InGa2AlO6 in R3, -4.5% biaxial strain in the (0001) plane
functional: GW (G₀W₀@PBE)
calculated energy gap: 4.89 eV

Zr2TiN3 in P21/m
functional: DFT-PBEsol
cell volume per atom: 11.0 A^3/atom

paraelectric lithium tantalate
functional: TASK
calculated energy gap: 4.31 eV
measured: LiTaO3 (R3c): band gap = 4.8 eV (powder, UV-vis diffuse reflectance)

K2TaCl6 in Fm-3m
functional: DFT-PBEsol
crystal density: 3.386 g/cm3
⟨dNN⟩: 2.626 Å
cell length a: 9.746 Å
mean distance between the tantalum site and the 6 closest atoms: 2.391 Å
measured: a = 9.978 Å (single crystal, 298 K, single-crystal X-ray diffraction); K2TaCl6 (phase not stated): density = 3.017 g/cm³

Y₂ZnO₄ in No. 160, biaxially strained by -3% in the (112̄0) plane
functional: DFT-PBE
perpendicular strain ε⊥ along the (112̄0) normal: 3.246 %

Na3BaLuSe4 in P-43m
functional: DFT-PBEsol
harmonic average of the effective mass of holes over crystal directions: 1.171 m0

Bi4Te2Se in R-3m
functional: PET-MAD-S 1.6 (machine-learned potential)
ΔEf: -0.26 eV/atom

AuScF₄ in No. 65
functional: r²SCAN+D3(BJ)
crystal density: 5.451 g/cm3
⟨dNN⟩: 2.074 Å
cell length a: 7.643 Å
lattice constant b: 7.996 Å
cell parameter along the c axis: 3.169 Å
mean distance between the scandium site and the 6 closest atoms: 2.021 Å

ScFe₂Al₂O₇ in No. 15
functional: DFT-r2SCAN
total magnetic moment per atom: 0.75 μB per atom

gray selenium (Se)
functional: PBE+D3(BJ)
crystal density: 5.419 g/cm3
⟨dNN⟩: 2.445 Å
cell length a: 4.041 Å
cell parameter along the c axis: 5.134 Å
d_min(Se–any atom): 2.445 Å
measured: density = 4.8 g/cm³ (hexagonal, 300 K), a = 4.36, c = 4.95 Å (gray (hexagonal))

La2FeAlO6 in P4/mmm
functional: MACE-MPA-0 (machine-learned potential)
G_VRH: 103.1 GPa
Hill-averaged Young's modulus: 259.4 GPa
stiffness matrix element C11: 307.1 GPa
stiffness matrix element C12: 111.7 GPa
stiffness matrix element C13: 116.7 GPa
stiffness matrix element C33: 300.4 GPa

AgPb₂ in No. 191
functional: DFT-PBEsol
cell volume per atom: 26.1 A^3/atom

BaMgOS in No. 160
functional: HSE06@PBE
calculated lowest direct bandgap: 3.714 eV

Co₃Sn₂S₂ in No. 166, biaxially strained by +1% in the (0001) plane
functional: MACE-MPA-0 (machine-learned potential)
total energy per atom referenced to zero strain: 2.029 meV/atom
avg. in-plane stress (+ = tension): 2.033 GPa

Zn₃Pt₃Si₂ in No. 47, under an applied pressure of 8 GPa
functional: DFT-PBEsol
cell length a: 3.860 Å
lattice constant b: 3.942 Å
cell parameter along the c axis: 7.042 Å
crystal density: 12.98 g/cm3
⟨dNN⟩: 2.598 Å
smallest first-neighbour distance of silicon: 2.586 Å

In3GaSe3S, sheet, +0.75% biaxial strain in its plane
functional: DFT-PBEsol
remark: doubtful
harmonic average of the effective mass of holes over crystal directions: 6.825 m0

YScO3 in P3m1
functional: DFT-r2SCAN
cell volume per atom: 12.4 A^3/atom

ordered In₀.₅Ga₀.₅Te in No. 23, (010) plane strained biaxially by +2%, remaining dimensions unchanged
functional: DFT-PBE
total energy per atom referenced to zero strain: 3.684 meV/atom
avg. in-plane stress (+ = tension): 0.961 GPa

Ta₂Nb₃MoC₆ in No. 156
functional: PET-OMat-S (machine-learned potential)
ΔEf: -0.46 eV/atom

AgHgS in No. 63
functional: PET-OMAD-S (machine-learned potential)
remark: doubtful: it relaxed to a cell whose proportions differ from the given one's by over 8%
highest phonon frequency at q = 0 for the cell used in the calculation: 331.1 cm^-1

ordered Ti₀.₅Hf₀.₅O₂ in No. 65
functional: DFT-HSE06
calculated lowest direct bandgap: 3.697 eV

MgCdTe2 in R3m, +1.5% biaxial strain in the (0001) plane
functional: DFT-PBEsol
cell volume per atom: 34.4 A^3/atom

Fe₇CoPtNi₅ in No. 99
functional: EAM (force field)
stiffness matrix element C44: 99.01 GPa
ν_VRH: 0.353
polycrystalline longitudinal sound velocity: 4.608 km s⁻¹
aggregate shear-wave velocity VS: 2.194 km s⁻¹
θD from the mean sound velocity: 325.1 K

SrSnTi2O6 in P4mm
functional: MACE-MPA-0 (machine-learned potential)
remark: doubtful: it relaxed to a cell whose proportions differ from the given one's by over 8%
ΔEf: -2.85 eV/atom

SnZnO2 in P4mm
functional: PBE+D3
electron effective mass m*: 0.43 m0

GeSi2O6 in C222
functional: DFT-PBEsol
cell volume per atom: 14.6 A^3/atom

Sr2HfTiO6 in Amm2
functional: DFT-r2SCAN
remark: doubtful
harmonic average of the effective mass of holes over crystal directions: 1.357 m0

PbLa2ZrO6 in P21/c
functional: DFT-r2SCAN
remark: doubtful: it includes the strain energy of another functional's geometry
ΔEf: -3.15 eV/atom

Mg₂SnTiO₆ in No. 123
functional: DFT-PBEsol
harmonic average of the effective mass of holes over crystal directions: 1.323 m0

Sc₃RuC₄ in No. 71, (001) plane strained biaxially by -3%, remaining dimensions unchanged
functional: PET-MAD-S 1.6 (machine-learned potential)
total energy per atom referenced to zero strain: 28.02 meV/atom
avg. in-plane stress (+ = tension): -14.09 GPa

VO2 in I4/mmm
functional: MS2
total magnetic moment per atom: 0.33 μB per atom

magnesium silicon nitride in No. 166
functional: DFT (LDA)
energy relative to the Pna21 phase: 203.7 meV/atom